Within SevenNet-0 (machine-learned potential), Sc2SnP [R-3m] is found to have a cell volume per atom of 21.8 Å³ per atom.
PtAgCu₆ [P4/mmm] was studied in DFT-PBEsol, where its formation energy from the elements equals -0.03 eV per atom.
Sr₅CaSn₂O₂ [I4/mmm] was studied in DFT (LDA), where its cell volume per atom equals 24.6 Å³ per atom.
Within PET-MAD-S 1.6 (machine-learned potential), Zr₃MoCN₃ [Amm2] (remark: without LO-TO splitting) is found to have a top zone-centre optical mode of 625 cm^-1.
Mo₆AlGe [Pm3̄] was studied in DFT-HSE06, where its electronic density of states near the Fermi level (within about 0.2 eV) equals 0.450 states/eV per atom.
CsCl-type MnPd ((110) biaxial strain, ε = -1%) was studied in HISS (remark: not the ground state), where its total magnetic moment per atom equals 2.42 μB/atom.
AlBN₂ [P3m1] (at p = 2 GPa) was studied in DFT-PBEsol, where its cell volume per atom equals 8.2 Å³ per atom.
SrGe₂Br₆ [C2/m] was studied in optB88-vdW (remark: doubtful: it includes the strain energy of another functional's geometry), where its formation energy from the elements equals -1.39 eV per atom.
Within WC, SrAuCuSi2 [I-4m2] is found to have a formation energy from the elements of -0.48 eV per atom.
TiSi₃C₄ [R3m] was studied in GFN1-xTB (tight binding), where its cell volume per atom equals 11.3 Å³ per atom.
Within DFT-r2SCAN, Ti₂TaGe₃ [Pmmm] is found to have a calculated band gap of 0.00 eV.
NaSe [P63/mmc] (on the lattice of NaS) was studied in TASK, where its electronic density of states near the Fermi level (within about 0.4 eV) equals 0.356 states/eV per atom.
chalcostibite CuSbS2 [Pnma] (-2.4% biaxial strain in the (100) plane) was studied in DFT-PBEsol, where its ΔE vs. the undeformed cell equals 10.37 meV per atom and its mean in-plane stress (negative in compression) equals -3.583 GPa.
NbV₃Ni₄ [I4mm] was studied in RPA@r2SCAN, where its formation energy from the elements equals -0.13 eV per atom.
copper indium ditelluride (CuInTe₂) [I4̄2d] ([100] axis strained uniaxially by -3%) was studied in DFT-r2SCAN, where its lowest zone-centre optic mode frequency (negative when imaginary) equals 50.57 cm^-1.
Within DFT (LDA), AuCd [R3̄m] (same cell size and shape as AuAg) is found to have a calculated band gap of 0.00 eV.
RbCdIrBr₄Cl₂ [C2] ((100) biaxial strain, ε = +2.4%) was studied in DFT-r2SCAN, where its lowest zone-centre optic mode frequency (negative when imaginary) equals 30.48 cm^-1, its direction-averaged optical dielectric constant equals 3.220 and its directionally averaged long-wavelength refractive index equals 1.794.
Within DFT (LDA), MgZn3Se4 [P3m1] is found to have a cell volume per atom of 22.8 Å³ per atom.
Within DFT-r2SCAN, InB₄P₃As₂ [I4̄m2] is found to have a cell volume per atom of 15.6 Å³ per atom.
HfPtAg [I4mm] was studied in MACE-MPA-0 (machine-learned potential), where its B0 equals 157 GPa.
PdSe2 [P-3m1] (on the lattice of PdTe2) was studied in vdW-DF2 (remark: without LO-TO splitting), where its top zone-centre optical mode equals 171 cm^-1. In the lab, unstrained PdSe2 (orthorhombic puckered pentagonal layered, Pbca) shows a highest zone-centre phonon of 271.5 cm⁻¹ (300 K, Raman).
Within DFT-PBEsol, Mg4IrPtSi2 [P-6m2] is found to have a lowest zone-centre optic mode frequency (negative when imaginary) of 79.62 cm^-1, an e-ph resistivity at room temperature (I ∥ ab) of 5.630 μΩ-cm, an electron-phonon coupling constant λ of 0.169 and a mean free path le of conduction electrons at room temperature of 25.00 nm.
Within PBEsol on HSE06 bands with spin–orbit coupling, ScInN₂ [R3̄m] (at p = 6 GPa) is found to have an electron mobility averaged over all directions at room temperature of 127.7 cm² V⁻¹ s⁻¹, an electron mobility perpendicular to the c axis at room temperature of 126.5 cm² V⁻¹ s⁻¹, a c-axis electron mobility at room temperature of 129.9 cm² V⁻¹ s⁻¹, a directionally averaged hole mobility at room temperature of 194.5 cm² V⁻¹ s⁻¹, a basal-plane hole mobility at room temperature of 250.7 cm² V⁻¹ s⁻¹ and a hole drift mobility μp (∥ c, T = 300 K) of 82.12 cm² V⁻¹ s⁻¹.
Mo₂RuCu [Cmmm] was studied in DFT-r2SCAN, where its ρ equals 10.51 g/cm³, its nearest-neighbor distance averaged over all atoms equals 2.671 angstrom, its a-axis lattice constant equals 5.342 angstrom, its lattice parameter b equals 7.747 angstrom, its cell parameter along the c axis equals 2.722 angstrom and its average distance from the Mo site to its 12 nearest neighbors equals 2.711 angstrom.
VGaF₆ [R3̄] ((0001) biaxial strain, ε = +1.5%) was studied in DFT-HSE06 (remark: without LO-TO splitting), where its top zone-centre optical mode equals 670 cm^-1.
Nb₂Ru [P3̄m1] was studied in r2SCAN-L, where its cell volume per atom equals 16.5 Å³ per atom.
Within DFT-HSE06, B11 TiAg ([110] axis strained uniaxially by +2.4%) is found to have an electronic density of states near the Fermi level (within about 0.2 eV) of 0.308 states/eV per atom, a mean Fermi velocity ⟨vF⟩ of 4.258 10⁵ m/s, a ΔE vs. the undeformed cell of 1.636 meV per atom and a uniaxial tensile stress (negative in compression) of 1.764 GPa.
ZnCdSb4 [Pc] was studied in DFT-HSE06, where its highest zone-center phonon frequency of the computed cell equals 197.4 cm^-1 and its enthalpy of mixing ΔH_mix from the Pna21 end members ZnSb₂ and CdSb₂ equals 6.338 meV per atom.
Within MACE-MPA-0 (machine-learned potential), Ti₂V₂Au [I4/mmm] is found to have a VRH shear modulus G of 31.37 GPa, a Young's modulus E in the Hill approximation of 86.35 GPa, a C11 of 162.8 GPa, a C12 of 68.78 GPa, a C13 of 108.0 GPa and a C33 of 166.7 GPa.
Within DFT-r2SCAN, BaLaCuO₄ [I4mm] ((001) biaxial strain, ε = +1%) is found to have a lowest zone-centre optic mode frequency (negative when imaginary) of 94.54 cm^-1.
cubic calcium zirconium hexafluoride was studied in DFT-r2SCAN (remark: without LO-TO splitting), where its top zone-centre optical mode equals 629 cm^-1. In experiments on CaZrF6 (Fm-3m), the highest zone-centre phonon is 637 cm⁻¹ (powder, 295 K, micro-Raman).
Sc₂Se₂Te [Immm] was studied in DFT-PBEsol, where its calculated direct gap Eg,dir equals 1.071 eV.